DFT results

Formula  Symmetry  System  expt.  Theory  Remark  Result
strontium molybdate(VI)  I4$_1$/a  pressurized to 16 GPa  -  DFT-LDA  doubtful  reciprocal of the direction-averaged inverse hole effective mass 2.041 m_0
GdNiAl$_4$Ge$_2$  R-3m  -  -  MACE-MPA-0 (machine-learned potential)  -  C44 37.83 GPa; polycrystalline Poisson's ratio ν (Hill average) 0.281; longitudinal sound speed in the polycrystalline material 5.025 km/s; polycrystalline shear wave velocity 2.772 km/s; Debye temperature Θ$_D$ from the average sound velocity 345.6 K
urea (CH$_4$N$_2$O)  -  pressurized to 4 GPa  CH4N2O (P-421m) at ambient pressure: optical gap 6.18 eV (optical data)  HSE06+D3  -  calculated electronic band gap 6.93 eV
alpha-Ta2C  P-3m1  -1.5% biaxial strain in the (11-20) plane  -  vdW-DF-C09  doubtful  mean carrier speed at the Fermi energy 4.108 10⁵ m/s
In2ZrI6  R-3  -  -  r²SCAN+rVV10  -  density ρ 4.969 g/cm³; average distance from each atom to its closest neighbor 2.987 Å; length of lattice vector a 8.054 Å; cell length c 19.32 Å; avg. 1NN shell distance (I site) 2.869 Å
GaSF  P3m1  -  -  MACE-MPA-0+D3(BJ) (machine-learned potential)  -  V/N 20.5 A^3/atom
C$_{26}$H$_{18}$Se$_2$  P-1  pressurized to 1 GPa  -  DFT-LDA  -  calculated min. direct gap 1.812 eV
ordered ZnS$_{0.5}$Se$_{0.5}$  R3m  pressurized to 3 GPa  -  GLLB-SC  -  calculated electronic band gap 2.81 eV
CaIrIn  Pnma  -  -  HSE  -  bulk modulus K 88 GPa
Re<sub>4</sub>S<sub>2</sub>Te<sub>3</sub>Se<sub>3</sub>  Pm  -  -  rVV10  -  V/N 22.3 A^3/atom
MnCo2Ni9  P4/mmm  -  -  r²SCAN  -  lowest ω$_{opt}$(Γ) (< 0 if imaginary) 111.0 cm⁻¹
Na$_2$Al$_2$As$_3$  P2$_1$/c  (010) biaxial strain, ε = +1.2%  -  HSE  -  calculated electronic band gap 1.85 eV
Sr$_2$ZnPAs  Cmc2$_1$  -  -  PBEsol+D3  doubtful: it includes the strain energy of another functional's geometry  formation enthalpy -0.97 eV/atom
AgH$_2$PO$_4$  Fdd2  -  -  HSE  -  formation enthalpy -1.49 eV/atom
Ag2WBr6  R-3  ε_biax = +1.5% in the (0001) plane  -  r²SCAN  -  calculated electronic band gap 0.00 eV
C$_{10}$H$_4$O$_2$Se$_4$  P-1  in the C$_{10}$H$_4$O$_2$S$_4$ lattice  -  r²SCAN+D3(BJ)  -  electron effective mass m* 1.82 m_0
LaBi$_2$O$_4$I  P4/mmm  -  volume 19.32 Å³/atom (diffraction)  BEEF-vdW  -  V/N 20.5 A^3/atom
Cr$_3$Au$_5$  Cmmm  (001) biaxial strain, ε = -1.5%  -  r²SCAN  not the ground state  DOS within ~0.2 eV of E$_F$ 0.460 states/eV per atom; spin polarisation in the vicinity of the Fermi level 28.82 %; largest local spin magnetic moment μ$_{spin}$ 3.908 Bohr magnetons
Mn$_4$Co$_3$Pt  P4/mmm  -  -  r²SCAN  -  magnetic moment 2.14 μ_B/atom
ScNb$_4$Fe$_5$  P4/mmm  -  -  WC  -  calculated electronic band gap 0.00 eV
Sr$_4$AuZn$_3$  Pmm2  -  -  SevenNet-0 (machine-learned potential)  -  G$_{VRH}$ 8.93 GPa; VRH Young's modulus 23.71 GPa; polycrystalline Poisson's ratio ν (Hill average) 0.327; longitudinal sound speed in the polycrystalline material 2.666 km/s; polycrystalline shear wave velocity 1.352 km/s; Debye temperature Θ$_D$ from the average sound velocity 142.7 K
RuAl2  Fddd  +2% biaxial strain in the (001) plane, other dimensions held  -  PET-OMAD-S (machine-learned potential)  -  strain energy 12.23 meV atom⁻¹; mean in-plane normal stress in the tension-positive convention 6.820 GPa
Ca$_4$SnTe$_5$  I4/mmm  -  -  PET-MAD-S 1.6 (machine-learned potential)  -  G$_{VRH}$ 25.92 GPa; VRH Young's modulus 64.22 GPa; C11 74.11 GPa; C12 35.26 GPa; C13 14.07 GPa; C33 93.59 GPa
tetragonal calcium wolframate  -  [110], [001] shear strain component = +2.25%  -  GGA-PBEsol  -  calculated electronic band gap 3.99 eV
ZrVNbSb  I4/mmm  -  -  SevenNet-l3i5 (machine-learned potential)  -  formation enthalpy -0.03 eV/atom
Ti$_2$PtNiSi$_2$  R3m  -  -  r²SCAN  -  V/N 15.6 A^3/atom
BaSr$_2$GaO$_4$F  I4/mcm  -  -  r²SCAN  -  calculated min. direct gap 4.862 eV
CeNF  R-3m  in the ThNF lattice  -  GGA-PBEsol  doubtful  electron effective mass m* 6.29 m_0
Ba$_6$SbP$_5$  P31m  -  -  r²SCAN  doubtful: two programs disagree under PBEsol  reciprocal of the direction-averaged inverse hole effective mass 0.692 m_0
ordered Mg$_{0.4}$Zn$_{0.6}$S$_{0.4}$Se$_{0.6}$  Imm2  -  -  HSE  -  formation enthalpy -1.12 eV/atom
RePtS$_3$Se  P3m1  -  -  r²SCAN+rVV10  -  formation enthalpy -0.34 eV/atom
Ca$_4$N$_2$HBr  R-3m  -  -  SevenNet-l3i5 (machine-learned potential)  -  formation enthalpy -1.12 eV/atom